{"compound": "monoclinic Ni4Pt2Fe", "space_group": "C2/m", "method": "r2SCAN", "average volume per atom [Å³ per atom]": 12}
{"compound": "orthorhombic ZnHgCd2Se4", "space_group": "Ima2", "method": "HSE06", "average volume per atom [Å³ per atom]": 28}
{"compound": "trigonal Bi3ScSb2Te9", "space_group": "P3m1", "method": "SevenNet-l3i5+D3(BJ) (machine-learned potential)", "average volume per atom [Å³ per atom]": 32}
{"compound": "orthorhombic Ga4Nb2Hf", "space_group": "Immm", "method": "HSE06", "average volume per atom [Å³ per atom]": 17}
{"compound": "3R-CuLaO2", "system": "biaxial ε∥ = +0.8%, (10-10) plane", "method": "PBEsol", "average volume per atom [Å³ per atom]": 18, "experiment": "unstrained CuLaO2 (R-3m): volume 18.10 Å³/atom (diffraction)"}
{"compound": "monoclinic C3H9ISn", "space_group": "P21/m", "method": "HSE06+D3(BJ)", "average volume per atom [Å³ per atom]": 13}
{"compound": "rhombohedral cadmium telluride", "space_group": "R3m", "method": "PET-OMat-S (machine-learned potential)", "average volume per atom [Å³ per atom]": 36, "experiment": "CdTe (F-43m): volume 34.01 Å³/atom (diffraction)"}
{"compound": "tetragonal AlCoIrMn", "space_group": "P4/nmm", "system": "uniaxial strain ∥ [001]: +0.8%", "method": "PET-OMat-S (machine-learned potential)", "average volume per atom [Å³ per atom]": 13}